Sn₇Cu₆NiMg₆Li₂ (space group R3, No. 146) by DFT-r2SCAN → computed band gap 0.00 eV
Li₉Na₂CsSi₁₂O₃₀ (space group P1̄, No. 2) by r2SCAN+rVV10 → computed band gap 4.67 eV
magnesium chromate (MgCrO₄) (space group R3̄c, No. 167) by DFT-HSE06 → computed band gap 3.86 eV
rhombohedral perovskite lanthanum aluminate by DFT-HSE06 → computed band gap 5.48 eV; vs measured: band gap 5.6 eV (single crystal, optical measurement)
MoCu₃AsSe₃ (space group R3m, No. 160) by DFT-HSE06 → computed band gap 1.27 eV
GaCuRbSb₂O₈ (space group Pm, No. 6) by DFT-HSE06 → computed band gap 2.77 eV
AlBeMgAgSe₄ (space group I4̄, No. 82) by DFT-HSE06 → computed band gap 3.18 eV
KBa₂YC₄N₈ (space group P422, No. 89) by DFT-HSE06 → computed band gap 3.10 eV
Be₂₄Zn₇GeTe₃₂ (space group Cm, No. 8) by r2SCANh → computed band gap 1.73 eV
half-Heusler yttrium platinum antimonide by r2SCAN+rVV10 → computed band gap 0.55 eV; vs measured: band gap 0.16 eV (high-temperature resistivity)
Sc₂Ni₂O₇ (space group Fd3̄m, No. 227) by DFT-HSE06 → computed band gap 2.00 eV
SnO2 (space group P21/c) by DFT-HSE06 → computed band gap 3.16 eV; vs measured: SnO2 (P42/mnm): optical gap 3.63 eV (powder, diffuse reflectance)